How well do first-principles methods describe Cs4ZrO4 (P21/c)?

### Volume
| source | value | notes |
|---|---|---|
| r2SCAN+rVV10 | 25.59 Å³/atom | calculated |
| expt. | 26.10 Å³/atom | diffraction |